DFT results

compound & symmetry & system & theory & remark & result & experimental value \\
\hline
HfVSiGe & Pmm2 & - & DFT (PBEsol) & - & density 8.709 g/cm3; average nearest-neighbor distance ⟨d_NN⟩ 2.621 Å; lattice parameter along the a axis 3.299 Å; cell length b 4.003 Å; c 4.768 Å; mean nearest-neighbour (NN) distance of hafnium for a coordination number of 10 2.798 Å & - \\
Ag2CuAuPd2Sn2 & Pm & 1 + 1 superlattice & DFT (PBEsol) & - & mean nearest-neighbour (NN) distance of copper for a coordination number of 12 2.855 Å; mean nearest-neighbour (NN) distance of gold for a coordination number of 12 2.918 Å & - \\
Al2GeI2 & - & two-dimensional (2D) nanosheet, two monolayers in the same orientation, iodine above germanium & LDA (VWN) & - & computed VBM–CBM gap 0.00 eV & - \\
TaNbW2S4Se4 & Pm & 2/2 SL & PBE+D3(BJ) & - & computed VBM–CBM gap 0.00 eV & - \\
chalcopyrite silver thioaluminate & I-42d & - & PW91 & - & computed VBM–CBM gap 2.02 eV & band gap = 3.13 eV (chalcopyrite) \\
cobaltous chloride & - & two-dimensional (2D) nanosheet & rev-vdW-DF2 & - & conduction band minimum below the vacuum level 6.27 eV & - \\
CsSnBr2Cl & P4/mmm & - & PBE0@PBE & - & computed VBM–CBM gap 1.81 eV & CsSnBr2Cl (alloy, Pm-3m): band gap = 2.1 eV (diffuse reflectance) \\
NbMoSe2S2 & P3m1 & 2/2 SL & r2SCAN meta-GGA & doubtful: it includes the strain energy of another functional's geometry & ΔE_f -0.96 eV/atom & - \\